Calculated properties

According to r2SCAN+U, Na2 O10 V5 (P1, no. 1) has a theoretical bandgap of 0.56 eV. Measurements on Al1 Cu1 Ge1 Se4 (tetragonal) find a band gap of 2.25 eV. At the r2SCANh level, Al1 Cu1 Ge1 Se4 (I4̄, no. 82) shows a theoretical bandgap of 2.05 eV. According to r2SCAN+rVV10, I6 Ni1 Ra1 (R3̄, no. 148) (spin-unpolarized) has a theoretical bandgap of 0.08 eV. According to HSE06, Hg3 S1 Te2 (C2, no. 5) has a theoretical bandgap of 1.15 eV. At the HSE06 level, Cu1 K1 O1 (I4/mmm, no. 139) shows a theoretical bandgap of 2.90 eV. Experimentally, Bi1 P2 S6 Tl1 (P21) has an optical gap of 1.81 eV (at 298 K, by diffuse reflectance). According to HSE06, Bi1 P2 S6 Tl1 (P2₁, no. 4) has a theoretical bandgap of 2.66 eV. According to r2SCAN, tetragonal BaSnF₄ has a theoretical bandgap of 4.00 eV. At the HSE06 level, Au1 Ir1 S2 (P2/c, no. 13) shows a theoretical bandgap of 0.00 eV. According to r2SCAN, P1 Pt4 Rb1 (C2/m, no. 12) (spin-unpolarized) has a theoretical bandgap of 0.00 eV. According to HSEsol, Au1 Be1 K1 S2 (Cmme, no. 67) has a theoretical bandgap of 1.74 eV. According to HSE06, Cd1 Mg1 O6 Pt2 (R3, no. 146) has a theoretical bandgap of 3.32 eV. At the r2SCAN level, Co3TaMo4N8 (P63/mmc) shows a theoretical bandgap of 0.05 eV.